Calculated properties

| Formula | Symmetry | Theory | Result | observed |
|---|---|---|---|---|
| SrO | No. 194 | DFT (PBEsol) | single-crystal elastic constant C33 234.4 GPa; single-crystal elastic constant C44 38.67 GPa; Hill-averaged Poisson ratio 0.272; aggregate compressional wave velocity V_P 5.477 km/s; polycrystalline shear wave velocity 3.066 km/s; Θ_D (elastic) 397.9 K | SrO (Fm-3m): Poisson's ratio = 0.235 (isotropic average of measured elastic constants); SrO (phase not stated): longitudinal speed of sound = 5.846 km/s (160 K, Hill average of single-crystal elastic constants); SrO (rock salt, Fm-3m): transverse speed of sound = 3.423 km/s (single crystal, 298 K, Hill average from single-crystal constants, ultrasonic pulse), Debye temperature = 446 K (calorimetric, from very high temperature heat capacity) |
| YSc3Ag4 | No. 229 | revTPSS | DOS within ~0.4 eV of E_F 0.936 states/eV per atom | - |
| WTi2TaC4 | R3m | MACE-MPA-0 (machine-learned potential) | average volume per atom 10 A^3/atom | - |
| YCuTe2 | No. 164 | DFT (PBEsol) | bulk modulus B_0 63 GPa | - |